First-principles data

crystal	symmetry	system	functional	remark	result	measured
alpha-As₂Te₃	-	-	HSE06+D3	-	unit cell dimension a 14.47 angstrom; b-axis length 3.991 angstrom; lattice constant c 9.939 angstrom; mass density 6.188 g/cm3; average nearest-neighbour interatomic distance 2.679 angstrom; lattice parameter β (conventional cell) 95.26 °	a = 14.4 Å (300 K, on the paper's own axes), density = 6.25 g/cm³ (monoclinic)
Al₆Ga₂N₆AsP	Cm, #8	+2% uniaxial strain along [100]	HSE06	-	calculated minimum direct band gap 0.304 eV	-
SnCuPd	P4/nmm, #129	-	PBEsol	-	atomic volume 16.4 Å³/atom	-
Pb5ZnS3Te3	P3m1	on the lattice of Pb5CdS3Te3	PBEsol	-	median optical excitation energy 2.276 eV	-
LaLuAl2O6	P-3m1	-	r2SCAN	-	strong-absorption edge at α = 10 × 10⁴ cm⁻¹ 5.133 eV; R(589 nm) 10.58 %; n(589 nm) 1.964; k (589 nm) 0.000; n(193 nm) 2.382; k (193 nm) 0.468	-
C₁₈H₁₆N₂O₄	P1̄, #2	at 1.5 GPa	rVV10	without LO-TO splitting	top zone-centre optical mode 3141 cm⁻¹	-
La2AsBi	P4/mmm	-	LDA	-	electronic DOS in a window of about ±0.2 eV centered on the Fermi energy 0.118 states/eV per atom	-
CaAgSb	Pnma	+0.5% biaxial strain in the (001) plane	r2SCAN	-	atomic volume 25.2 Å³/atom	unstrained CaAgSb (Pnma): volume = 24.75 Å³/atom (diffraction)